DFT results

Task: estimate the hybrid DFT (HSE06) result for orthorhombic BaCa₃O₄ (Cmmm, orthorhombic) (at p = 6 GPa).
Answer: calculated band-gap energy 4.24 eV

Q: What does DFT (LDA) give for UPd2Si2 (I4/mmm) (+3.6% biaxial strain in the (001) plane)?
A: The calculated band-gap energy is 0.00 eV.
When unstrained UPd2Si2 (ThCr2Si2 type, I4/mmm) is measured, the band gap is 0 eV (a metal, no gap).

Q: What does DFT (r2SCAN) give for K2UO4 (I4/mmm) (+2% biaxial strain in the (100) plane)?
A: The calculated band-gap energy is 2.23 eV.

Task: estimate the DFT-PBEsol result for orthorhombic SrSn₃Ti₄O₁₂ (Amm2, orthorhombic) (uniaxially strained by -1.5% along [010]).
Answer: calculated band-gap energy 1.21 eV

Q: What does HSE12s give for Ga2TeSe (P-3m1) (at 2 GPa)?
A: The calculated band-gap energy is 1.05 eV.
Experimentally, GaTe0.5Se0.5 (alloy, monoclinic, C2/m) has a band gap of 1.8 eV (nanostructure, photoluminescence).

Q: What does DFT (r2SCAN) give for wurtzite CdS (P6₃mc, hexagonal) (+1% [11̄00] uniaxial strain, lateral dimensions fixed)?
A: The calculated band-gap energy is 1.59 eV.
In the lab, unstrained CdS (P63mc) shows a band gap of 2.5 eV (298 K).

Task: estimate the rVV10 result for monoclinic TaNb₂Se₆H₃ (Cm, monoclinic) (Cm-type order, 67% pairs of dissimilar atoms).
Answer: calculated band-gap energy 1.33 eV

Q: What does DFT (LDA) give for monoclinic CuNbO₃ (P2₁/c, monoclinic) ((001) biaxial strain, ε = +2%)?
A: The calculated band-gap energy is 0.86 eV.
Experiment gives unstrained CuNbO3 (monoclinic, C2/m) a band gap of 2.0 eV.